[HSE06+BSE] LiICl2 [P6_3/mmc], at 2 GPa: exciton binding energy (lowest direct state) = 0.744 eV
[G0W0+BSE] C8H9NTe [P-1]: exciton binding energy (lowest direct state) = 1.437 eV
[HSE06+BSE] SiH4 [I-43m], -1.6% biaxial strain in the (111) plane: exciton binding energy (lowest direct state) = 1.882 eV, energy of the lowest optically active exciton = 6.391 eV, BSE refractive index at 589 nm = 1.737
[HSE06+BSE] C3H9ClSi [P2_1/m], at 8 GPa: exciton binding energy (lowest direct state) = 1.137 eV, BSE refractive index at 589 nm = 1.845
[HSE06+BSE] C3H9ClPb [P2_1/m], at 4 GPa: exciton binding energy (lowest direct state) = 0.734 eV, energy of the lowest optically active exciton = 4.595 eV, BSE refractive index at 589 nm = 2.002
[G0W0+BSE] delafossite ScCuO2 [R-3m], +4.5% biaxial strain in the (0001) plane: exciton binding energy (lowest direct state) = 0.350 eV, energy of the lowest optically active exciton = 3.029 eV, BSE refractive index at 589 nm = 2.590 [measured: unstrained ScCuO2 (R-3m): exciton binding = 0.38 eV (the top of a reported range from 0.3 eV)]
[HSE06+BSE] MgNiO2 [Pmmm]: exciton binding energy (lowest direct state) = 3.356 eV
[G0W0+BSE] ramsdellite-type TiO2, +2% biaxial strain in the (100) plane, other dimensions held: exciton binding energy (lowest direct state) = 0.565 eV, energy of the lowest optically active exciton = 3.554 eV, BSE refractive index at 589 nm = 2.493 [measured: unstrained TiO2 (phase not stated): refractive index = 2.9 (at 488 nm, 298 K); unstrained TiO2 (rutile, P42/mnm): exciton binding energy = 6 meV, or 0.006 eV]